Computed values

## BiSSbTe2 in Cm, uniaxially strained by +2% along [010], zero transverse strain
r2SCAN+D3(BJ) results
remark: without LO-TO splitting
top optical phonon: 213 cm-1

## PtRuSc2 in P4/mmm
r2SCAN results
remark: without LO-TO splitting
top optical phonon: 334 cm-1

## NbP4Ta2W in P-6m2
SevenNet-l3i5 (machine-learned potential) results
remark: without LO-TO splitting
top optical phonon: 429 cm-1

## PdFe8 in I4/mmm
r2SCAN results
remark: without LO-TO splitting
top optical phonon: 316 cm-1

## ClHSZr in R3m, uniaxially strained by +2.4% along [1-100], zero transverse strain
r2SCAN+D3(BJ) results
remark: without LO-TO splitting
top optical phonon: 1317 cm-1

## rhombohedral germanium telluride, uniaxially strained by +1% along [1-100], zero transverse strain
PBEsol results
remark: without LO-TO splitting
top optical phonon: 120 cm-1
experiment: unstrained GeTe (rhombohedral, R3m): highest zone-centre phonon = 123 cm⁻¹ (A1 mode, Raman)

## B2Ga2P3Sb in R3m, with the lattice vectors of Al2B2P3Sb
PET-OMAD-S (machine-learned potential) results
remark: without LO-TO splitting
top optical phonon: 724 cm-1

## BaGeIr in P4/nmm, ε_biax = +3% in the (001) plane, all other strains zero
PBEsol results
remark: without LO-TO splitting
top optical phonon: 219 cm-1

## BeS4TeZn4 in R3m
PET-MAD-S 1.6 (machine-learned potential) results
remark: without LO-TO splitting
top optical phonon: 603 cm-1

## SrBaSSe in R3m
r2SCAN results
remark: without LO-TO splitting
top optical phonon: 201 cm-1

## TiV5C3 in R3
SevenNet-0 (machine-learned potential) results
remark: without LO-TO splitting
top optical phonon: 647 cm-1

## In4N2PSb in P3m1, -2% biaxial strain in the (0001) plane
GAM results
remark: without LO-TO splitting
top optical phonon: 467 cm-1

## As7B2Ga2In3 in R3m, with the lattice vectors of In3Ga2B2P7
PBEsol results
remark: without LO-TO splitting
top optical phonon: 684 cm-1

## L12 InMg3 in Pm-3m
vdW-DF results
remark: without LO-TO splitting
top optical phonon: 223 cm-1

## O2S2Sb4SeTe in Cm, -2% [010] uniaxial strain
r2SCAN+D3(BJ) results
remark: without LO-TO splitting
top optical phonon: 623 cm-1

## AlCuPt2 in I4/mmm
PBEsol results
remark: without LO-TO splitting
top optical phonon: 289 cm-1

## hexagonal diamond silicon in P63/mmc, -0.5% [0001] uniaxial strain
PBEsol results
remark: without LO-TO splitting
top optical phonon: 506 cm-1
experiment: unstrained Si (4-layer polytype, P63/mmc): highest zone-centre phonon = 516 cm⁻¹ (powder, Raman at room temperature)

## CuTa2W2 in C2/m, with the lattice vectors of Ta2W2Mo
HSE06 results
remark: without LO-TO splitting
top optical phonon: 187 cm-1

## RuCd2 in P4/mmm
HSE06 results
remark: without LO-TO splitting
top optical phonon: 223 cm-1

## Cl6PtS2 in P-1
rVV10 results
remark: without LO-TO splitting
top optical phonon: 447 cm-1

## AuBiPb in F-43m, with the lattice vectors of AuSnBi
MACE-MPA-0 (machine-learned potential) results
remark: without LO-TO splitting
top optical phonon: 86 cm-1

## GeO6PbSc2 in R3, with the lattice vectors of PbSc2SnO6
PBEsol results
remark: without LO-TO splitting
top optical phonon: 621 cm-1

## CuIn2PSe2 in I-4m2, under 4 GPa pressure
BLYP+SOC results
remark: without LO-TO splitting
top optical phonon: 305 cm-1

## Mg5PbSe6 in C2/m
PBEsol results
remark: without LO-TO splitting
top optical phonon: 288 cm-1